formula; symmetry; system; method; calculated energy band gap [eV]; experimental value
Magnéli phase tetravanadium heptoxide; -; geometry optimized at the r²SCAN+U level; CAM-B3LYP; 4.94; band gap 0.15 eV
monoclinic ZrO2; P21/c; -; r2SCAN+D4; 4.17; band gap 5.5 eV
calciotantite (CaTa₄O₁₁); -; geometry optimized with r2SCAN; HSE06 with spin-orbit coupling; 4.93; band gap 4.4 eV (powder)
Pb2O3; P21/c; on the r2SCAN structure; PBE0; 2.68; -